Computed values

Ag$_3$BiSe$_4$ (space group #2)
functional: DFT-r2SCAN
electronic permittivity by r2SCAN: 15.36

alpha′-FeCo
functional: OFR2
net magnetic moment: 2.3 μB/atom
lab value: net moment = 2.42 μB/atom (at room temperature, by vibrating sample magnetometry, on an annealed powder)

P4O6 (space group I-43m)
functional: r2SCAN+rVV10
bulk modulus: 6 GPa

ordered MgTe$_{0.75}$Se$_{0.25}$(2 0 1) slab (space group #115)
functional: r2SCAN+rVV10
surface energy: 0.6 J/m2

Ni$_7$PtSi$_8$ (space group #2)
functional: DFT-r2SCAN
shear modulus: 91 GPa
Young's modulus: 233 GPa

Ba$_2$HgO$_3$ (space group #166)
functional: DFT-r2SCAN
depth of the self-trapped hole's level: 1.33 eV
hole self-trapping energy: 0.58 eV

Fe$_3$Co$_2$Al$_3$(11$\bar{2}$0) slab (space group #160)
functional: RPBE
remark: on (11−20), next to Al, Co and Fe
energy of N2's fragments side by side in RPBE: -0.58 eV

ordered NdTe$_{0.5}$Se$_{0.5}$ (space group #160)
functional: r2SCAN+rVV10
bulk modulus: 72 GPa

AgGa5O8 (space group F-43m)
functional: r2SCAN+rVV10
calculated band gap: 0.0 eV

CdZn2TeSe2 (space group Cmc21)
functional: r2SCAN+rVV10
net magnetic moment: 0.0 μB/atom

ZnIn2SnP4 (space group I-4)
functional: r2SCAN+rVV10
density: 4.67 g/cm³
energy above competing phases: 3 meV/atom
cohesive energy: 3.38 eV/atom

SrSnTeO6 (space group P312)
functional: DFT-r2SCAN
bulk modulus: 99 GPa